Simulation summary

When Co [Fd-3m] is calculated with PBE+rVV10L, the electronic DOS in a window of about ±0.2 eV centered on the Fermi energy is 1.152 states/eV per atom, the spin polarisation in the vicinity of the Fermi level is -74.71 % and the maximum spin magnetic moment on a single atom is 1.815 μ_B. Experimentally, Co (P63/mmc) has an ordered moment of 1.71 μB (powder, for Co).
We ran rev-vdW-DF2 on Cd2LiPd [Fm-3m] (under 5 GPa) and found that its electronic DOS in a window of about ±0.2 eV centered on the Fermi energy is 0.317 states/eV per atom, its avg. Fermi velocity vF is 10.90 10⁵ m/s, its isotropic shear modulus μ (Hill approximation) is 26.69 GPa, its VRH Young's modulus is 73.74 GPa, its elastic modulus C11 is 112.6 GPa and its elastic modulus C12 is 99.15 GPa.
We ran r2SCAN meta-GGA on ordered Sn1.5Ge0.5C [I-4m2] (uniaxial [110] strain of -2%) and found that its electronic DOS in a window of about ±0.2 eV centered on the Fermi energy is 0.081 states/eV per atom.
When AlCNbW [P-3m1] is calculated with DFT-LDA, the electronic DOS in a window of about ±0.2 eV centered on the Fermi energy is 0.392 states/eV per atom.
When BiS4V [P-6m2] (uniaxial [1-100] strain of -2.4%) is calculated with PBE+D3(BJ), the electronic DOS in a window of about ±0.2 eV centered on the Fermi energy is 0.630 states/eV per atom, the spin polarisation in the vicinity of the Fermi level is -21.39 %, the maximum spin magnetic moment on a single atom is 0.834 μ_B, the elastic strain energy is 2.966 meV per atom and the longitudinal stress in uniaxial tension (+) or compression (−) is -2.004 GPa.
We ran DFT (PBEsol) on MnP-type NiSi [Pnma] (+1.6% biaxial strain in the (001) plane) and found that its electronic DOS in a window of about ±0.2 eV centered on the Fermi energy is 0.252 states/eV per atom, its elastic strain energy is 5.477 meV per atom and its ⟨σ∥⟩ (tension positive) is 4.550 GPa.
When a two-dimensional structure of S4Se4Sn3W is calculated with DFT (PBE), the electronic DOS in a window of about ±0.2 eV centered on the Fermi energy is 0.316 states/eV per atom.
We ran DFT (PBEsol) on BeN2Si [P-6m2] and found that its electronic DOS in a window of about ±0.2 eV centered on the Fermi energy is 0.108 states/eV per atom.
We ran DFT (PBE) on PdNiAu2Sn4 [P-3m1] (+1.2% biaxial strain in the (0001) plane) and found that its electronic DOS in a window of about ±0.2 eV centered on the Fermi energy is 0.437 states/eV per atom.
When CoFe2Mn [Pmmm] is calculated with DFT (PBEsol), the electronic DOS in a window of about ±0.2 eV centered on the Fermi energy is 0.972 states/eV per atom, the avg. Fermi velocity vF is 2.517 10⁵ m/s, the spin polarisation in the vicinity of the Fermi level is 53.01 % and the maximum spin magnetic moment on a single atom is 2.496 μ_B.
When HfN2Nb [P3m1] is calculated with TPSS, the electronic DOS in a window of about ±0.2 eV centered on the Fermi energy is 0.666 states/eV per atom and the avg. Fermi velocity vF is 2.827 10⁵ m/s.
We ran DFT (PBE) on HfS4Sn [P-4m2] (under 6 GPa) and found that its electronic DOS in a window of about ±0.2 eV centered on the Fermi energy is 0.101 states/eV per atom.
We ran DFT-LDA on CSi9 [I-4m2] (remark: doubtful) and found that its electronic DOS in a window of about ±0.2 eV centered on the Fermi energy is 0.038 states/eV per atom.
When Ag2MnN2 [P-3m1] is calculated with LDA (VWN), the electronic DOS in a window of about ±0.2 eV centered on the Fermi energy is 0.449 states/eV per atom, the spin polarisation in the vicinity of the Fermi level is 38.00 % and the maximum spin magnetic moment on a single atom is 2.261 μ_B.
We ran DFT (PBEsol) on FeB-type SiTi (-1.2% biaxial strain parallel to (100)) and found that its electronic DOS in a window of about ±0.2 eV centered on the Fermi energy is 0.316 states/eV per atom.
We ran DFT-LDA on LiRuIn2 [Fm-3m] (+1.5% biaxial strain in the (110) plane) and found that its electronic DOS in a window of about ±0.2 eV centered on the Fermi energy is 0.488 states/eV per atom, its avg. Fermi velocity vF is 6.491 10⁵ m/s, its elastic strain energy is 4.703 meV per atom and its ⟨σ∥⟩ (tension positive) is 3.090 GPa.
When YSi3 [Pm-3m] (at 10 GPa) is calculated with r2SCAN+SOC (remark: doubtful), the electronic DOS in a window of about ±0.2 eV centered on the Fermi energy is 0.419 states/eV per atom.
When rock salt AsSn is calculated with DFT (PBE) (remark: doubtful), the electronic DOS in a window of about ±0.2 eV centered on the Fermi energy is 0.347 states/eV per atom.
We ran vdW-DF-cx on SnGeSe4 [P2/m] (+1.5% biaxial strain in the (100) plane) (remark: doubtful) and found that its electronic DOS in a window of about ±0.2 eV centered on the Fermi energy is 0.191 states/eV per atom.
When Co2Pd [Immm] is calculated with DFT (PBEsol), the electronic DOS in a window of about ±0.2 eV centered on the Fermi energy is 1.108 states/eV per atom, the avg. Fermi velocity vF is 2.883 10⁵ m/s, the spin polarisation in the vicinity of the Fermi level is -75.97 % and the maximum spin magnetic moment on a single atom is 1.757 μ_B.
We ran DFT-LDA on MgAg2 [Immm] and found that its electronic DOS in a window of about ±0.2 eV centered on the Fermi energy is 0.294 states/eV per atom and its avg. Fermi velocity vF is 12.32 10⁵ m/s.
We ran MS2 on CaWO3 [Pm-3m] and found that its electronic DOS in a window of about ±0.2 eV centered on the Fermi energy is 0.324 states/eV per atom.
When B2Co2FeNi [Fmm2] (-3% biaxial (100) strain at constant perpendicular cell length) is calculated with DFT (PBEsol), the electronic DOS in a window of about ±0.2 eV centered on the Fermi energy is 0.936 states/eV per atom, the spin polarisation in the vicinity of the Fermi level is -46.48 %, the maximum spin magnetic moment on a single atom is 1.593 μ_B, the elastic strain energy is 33.86 meV per atom and the ⟨σ∥⟩ (tension positive) is -23.16 GPa.
When AgInTe2 [R3m] (-2.4% biaxial strain in the (11-20) plane, other dimensions held) is calculated with DFT (PBE), the electronic DOS in a window of about ±0.2 eV centered on the Fermi energy is 0.452 states/eV per atom and the avg. Fermi velocity vF is 6.483 10⁵ m/s.